First-principles data

formula; symmetry; method; remark; result; observed
cubic CeNi₄Hg; F-43m, no. 216; GGA-PBE; -; calculated band gap 0.0 eV; -
orthorhombic Pa₂FeSi₃; Imm2, no. 44; r²SCAN; -; "largest atomic moment 1.56 μB; magnetisation 0.00 T; size of the spin polarisation at Fermi level 0.0 %; lead of parallel spins over the best other order -8 meV per magnetic atom"; -
tetragonal AcCuNb₂O₇; P4/mmm, no. 123; r²SCAN; -; volume 16 Å³/atom; -
rock-salt NaBr; Fm-3m, no. 225; GGA-PBE; -; net moment 0.0 μB/atom; -
orthorhombic Gd₂OsO₇; Pmma, no. 51; r²SCAN; -; calculated least direct gap 0.66 eV; -
BaMn2O4; Ama2; the learned potential PET-OMATPES, at its own relaxed structure and not DFT's; -; "volume in a learned potential, at its own relaxed structure 13.06 Å³ per atom; formation energy in a learned potential, at its own relaxed structures -2.371 eV per atom; energy above rivals in a learned potential, at its own relaxed structures 70 meV per atom"; -
AgMnF4; R-3; GGA-PBE; -; energy of formation -1.9 eV/atom; -
trigonal Y₂UO₆; P-3m1, no. 164; r²SCAN; -; "density 7.39 g/cm³; energy above competing phases 22 meV/atom; cohesive energy 7.14 eV/atom"; -
monoclinic K₂Co₂O₅; C2/m, no. 12; r2SCAN+U; -; calculated band gap 1.8 eV; -
monoclinic Dy₂O₃; C2/m, no. 12; HSE; 4f moments left out; net moment 0.0 μB/atom; -
hexagonal La₃Y₄Ni₃; P6₃mc, no. 186; GGA-PBEsol; -; energy of formation -0.2 eV/atom; -
Mn2NbSbO8; Imm2; GGA-PBE; -; net moment 0.0 μB/atom; -
orthorhombic HfSnS₃; Pnma, no. 62; r2SCAN+rVV10; -; "energy to give off solid S 1.10 eV per atom; mass that the first step gives off as S 8.1 %"; -
orthorhombic Cs₃InSn₄; Cmc2₁, no. 36; r²SCAN; -; volume 49 Å³/atom; -
rhombohedral NaInSe₂; R-3m, no. 166; r2SCAN+rVV10; -; volume 24 Å³/atom; volume 23.79 Å³/atom (diffraction)
trigonal CdInS₂Cl; P3m1, no. 156; vdW-DF-cx; -; density 4.77 g/cm³; -
orthorhombic Li₆PdBr₈; Pmmm, no. 47; r²SCAN; -; volume 23 Å³/atom; -
tetragonal Co₅Se₄; P4mm, no. 99; r²SCAN; -; volume 18 Å³/atom; -
rhombohedral Ba₃Er₄O₉; R3, no. 146; GGA-PBEsol; 4f levels left out; calculated band gap 3.7 eV; -
LiHSe; R-3; GGA-PBE; -; volume 23 Å³/atom; -
Nb5Pd4As4; I4/m; r²SCAN; -; "density 9.39 g/cm³; energy above competing phases 77 meV/atom; cohesive energy 5.19 eV/atom; states at Fermi level 0.41 per eV per atom"; -
orthorhombic SrMgTiO₄; Cmc2₁, no. 36; r²SCAN; -; volume 11 Å³/atom; -
orthorhombic LiGdTi₂O₆; Pmc2₁, no. 26; r2SCAN+U; -; energy of formation -3.4 eV/atom; -
orthorhombic LiMnVO₄; Cmcm, no. 63; r2SCAN+rVV10; -; net moment 0.0 μB/atom; -
tetragonal CuAuI₂; I-42d, no. 122; HSE; -; calculated band gap 1.5 eV; -
tetragonal NaMoBr₄; I4₁md, no. 109; r²SCAN; -; net moment 0.0 μB/atom; -
hexagonal C₃N₄; P6₃/m, no. 176; r²SCAN; -; volume 6 Å³/atom; -
Cu2AlBS4; I-42m; HSE; -; volume 16 Å³/atom; -
trigonal Ba₃Ni₃O₈; P-3m1, no. 164; r2SCAN+U; -; energy of formation -1.7 eV/atom; -
Li2Ni7; P-31m; r²SCAN; -; energy of formation 0.0 eV/atom; -
LiNiSi2O6; C2/c; r2SCAN+U; -; "largest atomic moment 1.05 μB; magnetisation 0.12 T; lead of parallel spins over the best other order 3 meV per magnetic atom"; -
tetragonal PaBr₄; I4₁/amd, no. 141; r²SCAN; -; net moment 0.0 μB/atom; -